Computed values

Sr2ZrTiO6 (P4/mmm) | r2SCAN with independent particles and HSE06's gap, at long wavelengths | Δn(ω→0) in the IPA 0.014 | independent-particle refractive index in the long-wavelength limit 2.08
AlTiO3I (#148) | r2SCAN with independent particles and G0W0's gap, at long wavelengths | Δn(ω→0) in the IPA 0.097 | independent-particle refractive index in the long-wavelength limit 1.81
stannous sulfate (#62) | r2SCAN+rVV10 with independent particles and HSE06's gap, at long wavelengths | Δn(ω→0) in the IPA 0.033 | independent-particle refractive index in the long-wavelength limit 1.86
LiScCl4 (P2/m) | r2SCAN+rVV10 with independent particles and HSE06's gap, at long wavelengths | Δn(ω→0) in the IPA 0.088 | independent-particle refractive index in the long-wavelength limit 1.81
Cu2ZrBr6 (Cm) | r2SCAN+rVV10 with independent particles and HSE06's gap, at long wavelengths | Δn(ω→0) in the IPA 0.196 | independent-particle refractive index in the long-wavelength limit 2.16
Si3Cl4F4 (#9) | r2SCAN+rVV10 with independent particles and HSE06's gap, at long wavelengths | Δn(ω→0) in the IPA 0.099 | independent-particle refractive index in the long-wavelength limit 1.69
MgGa2Se4 (P-3m1) | r2SCAN+rVV10 with independent particles and HSE06's gap, at long wavelengths | Δn(ω→0) in the IPA 0.118 | independent-particle refractive index in the long-wavelength limit 2.54 [measured: MgGa2Se4 (I-4): size of the birefringence = 0.048 (at 546 nm, polarizing microscope with Berek compensator)]
boron sulfide (#1) | r2SCAN with independent particles and HSE06's gap, at long wavelengths | Δn(ω→0) in the IPA 0.591 | independent-particle refractive index in the long-wavelength limit 2.11
Ba2ZrSnO6 (#225) | r2SCAN with independent particles and G0W0's gap, at long wavelengths | Δn(ω→0) in the IPA 0.000 | independent-particle refractive index in the long-wavelength limit 1.95
demicheleite-(Cl) (bismuth sulfochloride) | r2SCAN+rVV10 with independent particles and r2SCAN+rVV10's gap, at long wavelengths | Δn(ω→0) in the IPA 0.310 | independent-particle refractive index in the long-wavelength limit 2.85
Li3LaSb2 (P-3m1) | r2SCAN with independent particles and G0W0's gap, at long wavelengths | Δn(ω→0) in the IPA 0.038 | independent-particle refractive index in the long-wavelength limit 3.51
RbBr2Cl (Pnma) | r2SCAN+rVV10 with independent particles and HSE06's gap, at long wavelengths | Δn(ω→0) in the IPA 0.663 | independent-particle refractive index in the long-wavelength limit 2.02
hexagonal BaTiO3 (P63/mmc) | r2SCAN with independent particles and HSE06's gap, at long wavelengths | Δn(ω→0) in the IPA 0.027 | independent-particle refractive index in the long-wavelength limit 2.22 [measured: refractive index = 2.2 (hexagonal, mean index); BaTiO3 (tetragonal, P4mm): size of the birefringence = 0.055 (single crystal, at 589 nm, 298 K, optically negative, nc < na)]
Ba3SnO3Te (P63mc) | r2SCAN with independent particles and HSE06's gap, at long wavelengths | Δn(ω→0) in the IPA 0.028 | independent-particle refractive index in the long-wavelength limit 2.18
MgZn2BN3 (#186) | r2SCAN+rVV10 with independent particles and HSE06's gap, at long wavelengths | Δn(ω→0) in the IPA 0.101 | independent-particle refractive index in the long-wavelength limit 2.11
GaO (Cmc21) | r2SCAN+rVV10 with independent particles and HSE06's gap, at long wavelengths | Δn(ω→0) in the IPA 0.167 | independent-particle refractive index in the long-wavelength limit 1.96
Cd2WS4Cl2 (C222) | r2SCAN+rVV10 with independent particles and HSE06's gap, at long wavelengths | Δn(ω→0) in the IPA 0.075 | independent-particle refractive index in the long-wavelength limit 2.29
NaTi2(AsO4)3 (R-3c) | r2SCAN with independent particles and HSE06's gap, at long wavelengths | Δn(ω→0) in the IPA 0.000 | independent-particle refractive index in the long-wavelength limit 1.83
Ca2PCl (#166) | r2SCAN+rVV10 with independent particles and HSE06's gap, at long wavelengths | Δn(ω→0) in the IPA 0.050 | independent-particle refractive index in the long-wavelength limit 2.28
BaAlGeF (#156) | r2SCAN+rVV10 with independent particles and HSE06's gap, at long wavelengths | Δn(ω→0) in the IPA 0.775 | independent-particle refractive index in the long-wavelength limit 3.11
InTiO3 (#162) | r2SCAN with independent particles and G0W0's gap, at long wavelengths | Δn(ω→0) in the IPA 0.027 | independent-particle refractive index in the long-wavelength limit 2.05
diindium pentatelluride(I) (#9) | r2SCAN+rVV10 with independent particles and HSE06's gap, at long wavelengths | Δn(ω→0) in the IPA 0.656 | independent-particle refractive index in the long-wavelength limit 3.49
Na4BaP2 (R-3m) | r2SCAN+rVV10 with independent particles and HSE06's gap, at long wavelengths | Δn(ω→0) in the IPA 0.118 | independent-particle refractive index in the long-wavelength limit 2.66
Li4CdAs2 (Pmm2) | r2SCAN+rVV10 with independent particles and r2SCAN+rVV10's gap, at long wavelengths | Δn(ω→0) in the IPA 0.076 | independent-particle refractive index in the long-wavelength limit 3.12